Simulation summary

According to PBEsol+DMFT at 600 K, paramagnetic, Cr<sub>2</sub>La<sub>2</sub>As<sub>2</sub>O<sub>3</sub> (I4/mmm) (double counting: following, kelvin: 600) has a computed energy gap of the paramagnetic state from dynamical mean-field theory of 0.0 eV, a largest dynamically screened local magnetic moment along a single axis in the paramagnetic phase (DMFT) of 3.0 μB and a maximum root-mean-square z component of the instantaneous local moment in DMFT of 3.29 μB. According to DFT (r2SCAN), HgCuLiBr<sub>4</sub> (I-4) has a ρ of 4.91 g/cm3, an E<sub>hull</sub> (compound itself excluded from the hull) of 15 meV/atom and a cohesive energy E<sub>c</sub> of 2.43 eV atom⁻¹. According to r2SCAN+rVV10, MoCoTeO<sub>6</sub> (P2<sub>1</sub>2<sub>1</sub>2) has a volume per atom of 12.9 A^3/atom. In the lab, it shows a volume of 13.10 Å³/atom (diffraction). At the r2SCAN+rVV10 level, SrZnPF (P4/nmm) shows a formation energy of -2.14 eV atom⁻¹. According to r2SCAN+rVV10, HgSrO<sub>2</sub> (P6<sub>3</sub>/mmc) has a ρ of 6.69 g/cm3, an E<sub>hull</sub> (compound itself excluded from the hull) of -131 meV/atom and a cohesive energy E<sub>c</sub> of 3.97 eV atom⁻¹. According to DFT (PBEsol), Al<sub>3</sub>MgY<sub>2</sub> (R-3m) has a volume per atom of 20.9 A^3/atom. According to DFT (PBE), YAsS (P4/nmm) has a volume per atom of 20.8 A^3/atom. According to DFT (r2SCAN), La<sub>3</sub>Ca<sub>5</sub>As<sub>6</sub> (R3) has a volume per atom of 26.8 A^3/atom.